First-principles data

## wurtzite gallium(III) arsenide in P6_3mc, no. 186
GFN1-xTB (tight binding) results
average volume per atom: 24.1 Å3/atom
experiment: GaAs (F-43m): volume = 22.59 Å³/atom (diffraction)

## S3 Se5 W4 in Cm, no. 8, Cm-ordered, unlike-pair fraction 55%
PBE+D3(BJ) results
relative energy taking the Cm atomic ordering with 50% unlike-species pairs as zero: -0.518 meV atom⁻¹

## B1 Cl1 Cu4 N2 in P4/mmm, no. 123
DFT-PBEsol results
remark: without LO-TO splitting
ω_max(Γ): 1372 cm-1

## chromium ditelluride, nanosheet
DFT-HSE06 results
remark: not the ground state
maximum site-projected spin moment: 3.291 μB

## Ba1 O6 Sr1 Zr2 in Amm2, no. 38, uniaxial [010] strain of +1.5%
rigid-ion Morse (force field) results
remark: doubtful
energy difference ΔE with respect to the unstrained lattice: 2.310 meV atom⁻¹
stress along the uniaxial loading direction (positive for tension): 3.384 GPa

## Ag1 Ni2 Sn1 in Fm-3m, no. 225, +1.6% isotropic strain within the (111) plane
DFT-PBEsol results
average volume per atom: 14.4 Å3/atom

## Al1 Mo4 S8 in F-43m, no. 216, (001)-plane biaxial strain: +1.5%, cell clamped out of plane
DFT-PBE results
net magnetization: 0.00 μ_B/atom

## Zn2InAl3O8 in Cm
revPBE results
remark: doubtful: it includes the strain energy of another functional's geometry
formation enthalpy: -2.13 eV per atom

## cubic zirconium oxide
HSE06@PBE results
calculated E_gap: 5.33 eV
experiment: band gap = 5.8 eV (cubic fluorite, indirect)

## Cr1 N2 Zr1 in P-6m2, no. 187
DFT-PBE results
formation enthalpy: -0.74 eV per atom

## Si4 Ta1 Ti2 Zr1 in Pmmm, no. 47
optB86b-vdW results
average volume per atom: 15.7 Å3/atom

## N8 V1 W7 in P3m1, no. 156
WC results
DOS near EF (about ±0.4 eV): 0.422 states/eV per atom

## nickel monosulfide in Cmc2_1, no. 36, same cell size and shape as MnS
DFT-PBE results
mean nearest-neighbor separation: 2.365 Å
mean Ni-site bond distance (CN = 4): 2.378 Å

## GeSb2Se2Te2 in R-3m
DFT-PBEsol results
formation enthalpy: -0.02 eV per atom

## Li1 Na1 O6 Ta1 V1 in R3, no. 146, (11-20)-plane biaxial strain: +2.4%, cell clamped out of plane
DFT (LDA) results
mean nearest-neighbor separation: 1.886 Å
shortest V–X distance (X in the first shell): 1.730 Å
maximum first-shell V–neighbour separation r_max: 1.750 Å

## Ge3 N8 Si2 Sn1 in Pm, no. 6, uniaxial ε_[010] = +1.6%, ε⊥ = 0
DFT-PBEsol results
remark: doubtful
mh* (harmonic average over directions): 1.827 m₀
energy difference ΔE with respect to the unstrained lattice: 3.701 meV atom⁻¹

## As1 Ga8 P7 in R3, no. 146
HSE06@PBE results
calculated E_gap: 0.55 eV

## Mo1 Se4 Ta1 in P-6m2, no. 187
rev-vdW-DF2 results
formation enthalpy: -0.73 eV per atom

## CuTi in Pm-3m, on the lattice of CuZr
revPBE results
remark: doubtful
DOS near EF (about ±0.2 eV): 0.862 states/eV per atom
spin polarization ratio near the Fermi energy: 5.68 %

## rocksalt yttrium mononitride in Fm-3m, no. 225
PBE+D3(BJ) results
average volume per atom: 14.4 Å3/atom
experiment: volume = 14.50 Å³/atom (diffraction)

## As2 Ga3 P1 in P3m1, no. 156, +0.5% isotropic strain within the (0001) plane
DFT-PBE results
remark: without LO-TO splitting
ω_max(Γ): 341 cm-1

## O5 Sr2 W1 in Pnma, no. 62, +3% isotropic strain within the (001) plane
DFT-PBE results
calculated lowest direct bandgap: 2.935 eV
experiment: unstrained O5 Sr2 W1 (Pna21): band gap = 4.0 eV (powder, UV-vis diffuse reflectance)

## InGa3Al2N6 in Cm, -1.5% biaxial strain in the (010) plane
PET-OMat-S (machine-learned potential) results
average volume per atom: 11.8 Å3/atom

## Ge1 Si5 in Pmma, no. 51, uniaxial [010] strain of -2.4%
HSE06@PBE results
calculated lowest direct bandgap: 0.999 eV

## Fe1 Ge1 Mn1 in P6_3/mmc, no. 194, +6.75% [1-100]/[0001] shear strain
PET-OMat-S (machine-learned potential) results
energy difference ΔE with respect to the unstrained lattice: 3.512 meV atom⁻¹
shear stress τ: 1.440 GPa

## C4 Si3 Sn1 in P-43m, no. 215, -0.5% isotropic strain within the (111) plane
GFN1-xTB (tight binding) results
remark: doubtful
mh* (harmonic average over directions): 1.059 m₀

## Ag1 Au1 Br2 in R-3m, no. 166
SCAN results
remark: doubtful: it includes the strain energy of another functional's geometry
formation enthalpy: -0.15 eV per atom

## Sn3 Te8 Ti1 in R-3m, no. 166
DFT-r2SCAN results
formation enthalpy: -0.28 eV per atom

## As1 Cd1 Cl1 Mg1 in P-6m2, no. 187
DFT-PBE results
remark: doubtful: it includes the strain energy of another functional's geometry
formation enthalpy: -0.67 eV per atom

## Cu1 Na1 Se1 in P4/nmm, no. 129
CHGNet 0.3.0 (machine-learned potential) results
lowest zone-center optical phonon frequency (negative if imaginary): 40.49 cm-1

## Ni6 Si2 Y3 in Im-3m, no. 229, uniaxial [111] strain of +1.2%
DFT-PBE results
unit-cell edge length a: 8.810 Å
crystal density: 6.558 g cm⁻³
mean nearest-neighbor separation: 2.521 Å
shortest Si–X distance (X in the first shell): 2.403 Å
maximum first-shell Si–neighbour separation r_max: 2.426 Å

## Br1 Cl4 Na5 in I4/mmm, no. 139
PET-OMat-S (machine-learned potential) results
formation enthalpy: -1.90 eV per atom